Calculated properties

AsCo₂Ga, slab model of the (001) surface, ~9 Å thick, indexed on the ordered crystal's axes, outermost Co replaced by Ni by DFT-PBE -> average nearest-neighbor distance 2.353 Å, thickness excluding van der Waals radii 7.998 Å, nearest-neighbour separation between a substitutional atom and the host film 2.355 Å
Au2WS4 (P-42m), sheet, 1 layer by HSE06@PBE -> electron affinity (EA) 3.63 eV
ordered Mg₀.₂Zn₀.₈Te (Cm) by DFT-r2SCAN -> cell parameter a 7.560 Å, unit cell dimension b 4.365 Å, c-axis lattice parameter 18.09 Å
NbO (110) surface (Pm3̄m), 9.9 Å slab by DFT-PBEsol -> surface energy σ 2.73 J m-2
WSi2, (001) film, about 12 Å thick by DFT-r2SCAN -> work function 4.60 eV
ordered Cd₀.₅Zn₀.₅Se₀.₅S₀.₅ (I2₁2₁2₁) by Stillinger-Weber (force field) -> volume 23.7 Å^3/atom
ordered K₀.₅Na₀.₅MnFeAs₂ (Cmm2) by DFT (LDA) (remark: doubtful: it includes the strain energy of another functional's geometry) -> ΔH_mix relative to KMnFeAs₂ (Cmme) and NaMnFeAs₂ (Cmme) 9.468 meV atom⁻¹
Ge₂Si₂TiV (110) surface (F222), 6.3 Å slab by DFT-PBE -> work function 4.58 eV
PtS₂ (P3̄m1) by PBE+D3(BJ) -> volume 17.3 Å^3/atom; vs expt.: volume = 18.26 Å³/atom (diffraction)
ordered Ge₀.₅Si₀.₅O₂ (C222₁), Liᵢ[0], 24 atoms per supercell by DFT-PBEsol -> maximum host-atom displacement Δr_max 0.216 Å
CsI₆Li₄Rb (C2/m) by DFT-PBEsol (remark: doubtful: it includes the strain energy of another functional's geometry) -> E_form -1.46 eV per atom
O₉SnSr₃Ti₂ (P4/mmm), F_{O} (site 1 of 4), 1 out of 18 by SevenNet-l3i5 (machine-learned potential) -> energy of substitution -0.53 eV
InAu3O2 (Pmma) by SevenNet-0 (machine-learned potential) -> E_form -0.30 eV per atom
tetragonal O₂Zr (100) surface, 5.4 Å slab by DFT-PBE -> surface energy σ 1.58 J m-2; vs expt.: O2Zr (tetragonal, P42/nmc): mean surface energy = 0.9 J/m² (powder, nanostructure, surface enthalpy, nanocrystalline, area from XRD crystallite size, oxide melt solution calorimetry)
CuGe₂InO₆ (R3) by MACE-MPA-0 (machine-learned potential) -> E_form -1.52 eV per atom
zinc-blende GaN (110) surface (F4̄3m), 6.4 Å slab by DFT-PBEsol -> surface energy σ 1.92 J m-2